First-principles data

Within PBEsol, Ga₃InN₃Sb (Cm) is found to have a volume of 18.5 Å³ per atom.
Within PBEsol, Cu₂SrO₂ (I4₁/amd) (+1.5% [110] uniaxial strain) is found to have a computed band gap of 1.69 eV. As measured, unstrained Cu2SrO2 (tetragonal, I41/amd) has a band gap of 3.3 eV (direct).
Ru5Rh3 (Im-3m) was studied in AM05, where its magnetic moment equals 0.17 μB per atom.
calcium iridate (P6₃22) (pressure: 6 GPa) was studied in mBEEF, where its volume equals 13.1 Å³ per atom. In experiments on CaIrO3 (Cmcm) at ambient pressure, the volume is 11.29 Å³/atom (2 K, diffraction).
Within HSE06, Ni3In (P63/mmc) is found to have a magnetic moment of 0.41 μB per atom.
TiW₂S₂Se₄ (P3m1) (-3.6% [112̄0] uniaxial strain) was studied in rev-vdW-DF2, where its density of states within about 0.2 eV of the Fermi level equals 0.245 states/eV per atom, its energy relative to the unstrained cell equals 14.82 meV/atom and its uniaxial stress, positive in tension equals -6.650 GPa.
Within MACE-MPA-0 (machine-learned potential), GaIrLaSi (Cmcm) is found to have a bulk modulus of 85 GPa.
AsTe (Fm3̄m) was studied in SCAN, where its volume equals 25.1 Å³ per atom.
Within PBEsol, TlSe-type In₀.₅Ga₀.₅Te is found to have a formation energy of -0.27 eV per atom.
CsRb2AsO4 (I-42m) was studied in HSE06+BSE, where its binding energy of the lowest direct exciton equals 1.207 eV and its refractive index at 589 nm with excitons equals 1.708.
B2 MgLa (Pm-3m) was studied in BLYP, where its formation energy equals -0.12 eV per atom. As measured, it has a formation enthalpy of -24.3 kJ/mol (298 K).
RbCrSe2O8 (P-3) was studied in vdW-DF2, where its volume equals 16.0 Å³ per atom.
Bi₂AsSeCl (I4̄m2) was studied in LDA, where its volume equals 26.6 Å³ per atom.
Within rSCAN, Ni₃IrSiGe (P6̄m2) is found to have a density of states within about 0.2 eV of the Fermi level of 0.567 states/eV per atom.
GaNi₅P (P4/mmm) (under biaxial strain of -0.8% in the (100) plane) was studied in r²SCAN, where its volume equals 11.2 Å³ per atom.
Within HSE06, LiCs₂NF₆ (Fm3̄m) (pressure: 6 GPa) is found to have a computed smallest direct gap of 4.368 eV.